Simulation summary

The (111) surface plane of palladium [Fm-3m] (11.2 Å thin film) was studied in r²SCAN (remark: doubtful: it includes the strain energy of another functional's geometry), where its surface formation energy equals 1.6 J/m2. In experiments on Pd (fcc, Fm-3m), the mean surface energy is 2.1 J/m².
Within PBEsol, the (010) surface plane of GaAl2Sb3 [Cm] (13.0 Å thin film) is found to have an electron affinity χ of 4.2 eV.
Within PET-OMAD-S (machine-learned potential), barium selenite [P21/m] is found to have a volume per atom of 17 A^3/atom.
Bi2NbVO8 [I-4m2] was studied in r²SCAN, where its ΔE_f equals -2.2 eV per atom.
Within SevenNet-l3i5 (machine-learned potential), V2RuFe [P4/mmm] (remark: without LO-TO splitting) is found to have a highest Γ-point phonon frequency of 290 cm^-1.
Within PBEsol, titanium monosilicide [Cmmm] is found to have a N(E) within ~0.2 eV of E_F of 0.598 states/eV per atom.
Within optB88-vdW, the (100) surface plane of AgCuO [P4322] (13.2 Å thin film) is found to have a surface formation energy of 1.0 J/m2.
Li9PN2 [R-3m] was studied in LDA, where its average high-frequency dielectric constant equals 5.825 and its n_avg (long-wavelength limit, mean over directions) equals 2.414.
Within PBE, wolframite nickel tungstate is found to have a volume per atom of 11 A^3/atom. In the lab, it shows a volume of 10.65 Å³/atom (diffraction).
Within r²SCAN, HfGeO4 [Cmmm] is found to have a ΔE_f of -2.8 eV per atom.
Within PBE, neutral C_{i} in yttrium hexaboride [Pm-3m] (28-atom supercell, Y-rich conditions) is found to have an E_f of 3.2 eV.
Within r2SCAN+rVV10, the (100) surface plane of nickel monosilicide [Pmmn] (17.7 Å thin film) is found to have a surface formation energy of 1.9 J/m2.
Within MACE-MPA-0 (machine-learned potential), the (110) surface plane of B1 cadmium telluride (12.9 Å thin film) is found to have a surface formation energy of 0.2 J/m2.
A sheet of TiS3 was studied in HSE06, where its electron affinity χ equals 4.7 eV.
Within LDA, ZnCdIn4O8 [F-43m] is found to have a m_e* of 0.15 m0.
TiSiN2O [Cc] was studied in MACE-MPA-0+D3(BJ) (machine-learned potential) (remark: doubtful: it relaxed to a cell whose proportions differ from the given one's by over 8%), where its ΔE_f equals -1.8 eV per atom.
Within PBEsol, neutral V_{O} in nickel oxide [R-3m] (28 atoms per supercell) is found to have a total spin magnetic moment of the cell of 0.000 Bohr magnetons and a largest atomic spin magnetic moment of 1.263 Bohr magnetons.
The (0001) surface plane of β-silicon nitride [P63/m] (4.4 Å thin film) was studied in r2SCAN+D3(BJ), where its ionization energy equals 6.0 eV.
The (11-20) surface plane of CoFe [P-6m2] (6.1 Å thin film) was studied in PBEsol, where its surface formation energy equals 2.7 J/m2.
Neutral V_{Ni} in CoNi3Si8 [Pm-3m] (vs. pure elements, 24 atoms/cell) was studied in r²SCAN (remark: doubtful: it includes the strain energy of another functional's geometry), where its E_f equals 2.8 eV.
Within PBEsol, the (001) surface plane of Sc2GaN3 [I4/mmm] (6.6 Å thin film) is found to have an electron affinity χ of 2.6 eV.
Within revPBE, Cd substituting for Ni (site 1 of 3) in CaHfNi10 [P6/mmm] (10% Cd) is found to have a N(E) within ~0.4 eV of E_F of 0.991 states/eV per atom, a spin polarization P close to the Fermi level of -18.56 % and a largest atomic spin magnetic moment of 0.241 Bohr magnetons.
Within PBE+D3, S_{N} in germanium nitride [I-43d] (site fraction 1/16) is found to have a substitution energy E_sub of 2.3 eV.
Co_{Ni} in NiAs-type nickel(II) telluride [P63/mmc] (+0.5% biaxial strain in the (0001) plane, 1/16 doping) was studied in PBEsol, where its substitution energy E_sub equals 0.2 eV.